First-principles data

compound & symmetry & case & theory & remark & result & measured \\
\hline
O3-NaRhO2 & R-3m & - & rSCAN & - & computed largest Eg near the Fermi energy 1.630 eV; computed gap between the highest occupied and lowest unoccupied levels 1.630 eV & band gap 1.8 eV (298 K, UV-vis diffuse reflectance) \\
Al5GaAs3I3 & Cm & - & PBEsol+D3(BJ) & doubtful: it includes the strain energy of another functional's geometry & mixing energy relative to Ga2AsI and Al2AsI in the Cm structure -3.247 meV/atom & - \\
Nb2VSn & No. 40 & (010) face, 3.7 Å thick layer & PBE & - & DOS within ~0.2 eV of EF 1.155 states/eV per atom & - \\
PdIn2 & - & (010) film, about 7 Å thick ({100} on the underlying tetragonal axes), with Sn for the outermost In & r2SCAN & - & work function 4.3 eV & - \\
MoSSe & No. 187 & Ta_Mo center (next to 6 Se), 1 out of 8 & rev-vdW-DF2 & - & unit cell dimension a 3.251 angstrom; c 12.61 angstrom; average bond length at the dopant site (6 nearest neighbors) 2.558 angstrom; change in cell volume per atom 0.656 % & - \\
N-phase NaNbO3 & - & - & PBE & - & mean atomic volume 12 Å^3/atom & volume 11.93 Å³/atom (84 K, diffraction) \\
SrGa2Al2 & No. 44 & Ga_i^{0} center, relative to the pure elements, supercell of 25 atoms & PBE+D3(BJ) & doubtful: it includes the strain energy of another functional's geometry & defect formation enthalpy ΔHf 2.1 eV & - \\
Hf2CSn MAX phase & P63/mmc & neutral Sn-on-Hf antisite, 32-atom cell & vdW-DF-cx & - & DOS within ~0.4 eV of EF 0.346 states/eV per atom & - \\
CuO & No. 131 & biaxially strained by +1% in the (001) plane & PBE & - & DOS within ~0.4 eV of EF 0.581 states/eV per atom & - \\
ordered In0.5Ga0.5As & No. 31 & (100) face, 4.2 Å thick layer & LAK & - & CBM depth below vacuum 3.5 eV & - \\
ordered ZnSe0.5Te0.5 & No. 156 & (11-20) face, 8.3 Å thick layer & PBEsol & - & IP 5.5 eV & - \\
ordered Sn0.5Si0.5O2 & - & thin (010)-oriented layer, approximately 9 Å in thickness, {100}-oriented in the parent tetragonal frame, selenium in place of the outermost oxygen & PW91 & - & IP 5.5 eV & - \\
ordered In0.25Ga0.75Sb & No. 215 & - & MACE-MPA-0+D3(BJ) (machine-learned potential) & - & E_f -0.1 eV per atom & - \\
antifluorite K2Se & - & - & PBE & - & polycrystalline shear modulus in the Voigt-Reuss-Hill approximation 8.48 GPa; Young's modulus (Voigt–Reuss–Hill average) 21.61 GPa; second-order elastic constant C11 29.14 GPa; second-order elastic constant C12 9.34 GPa; second-order elastic constant C44 7.64 GPa; isotropic Poisson ratio (VRH) 0.274 & - \\
GaAs & - & Ge_As center, 1 out of 16 & PBE & doubtful: it includes the strain energy of another functional's geometry & substitution energy E_sub 1.1 eV & - \\
valentinite (Sb2O3) & - & (001) face, 10.8 Å thick layer & HSE06 & - & IP 6.0 eV & - \\